First-principles data

Compound; Space group; System; experiment; Theory; Remark; Result
monoclinic lithium metatitanate; -; -; formation enthalpy = -1671 kJ/mol (298.15 K, National Bureau of Standards selected value); PBE; -; formation energy -2.7 eV/atom
MnFe3Ni4; P2/m; +1.5% biaxial strain in the (001) plane; -; CHGNet 0.3.0 (machine-learned potential); -; "energy relative to the unstrained cell 2.840 meV/atom; mean in-plane stress, positive in tension 2.698 GPa"
nitratine (sodium nitrate); R-3c; -1% uniaxial strain along [11-20]; unstrained NaNO3 (R-3c): a = 5.07, c = 16.82 Å (293 K, diffraction), density = 2.257 g/cm³ (trigonal); r²SCAN; -; "lattice constant a 5.070 Å; lattice constant c 16.30 Å; density 2.350 g/cm³; mean distance to the nearest neighbour 1.478 Å; shortest distance from Na to its first shell of neighbours 2.358 Å; longest distance from Na to its first shell of neighbours 2.365 Å"
tungsten mononitride; P63/mmc; -; WN (P-6m2): bulk modulus = 342 GPa (powder, hydrostatic volume compression); PBEsol; -; bulk modulus 409 GPa
SnGeSi14; P-42m; -; -; GLLB-SC; -; hole mass (harmonic mean over directions) 0.224 m_e
AgMn4O8; R-3m; +2.4% uniaxial strain along [11-20], other dimensions held; -; PBEsol; doubtful; "density of states within about 0.4 eV of the Fermi level 0.338 states/eV per atom; spin polarisation near the Fermi level -92.82 %"
cubic zinc sulphide; -; +2% biaxial strain in the (001) plane; unstrained ZnS (F-43m): volume = 19.78 Å³/atom (diffraction); PBEsol; -; volume 20 Å³/atom
Sn2C3; R3m; -; -; SCAN; doubtful: it includes the strain energy of another functional's geometry; formation energy 1.3 eV/atom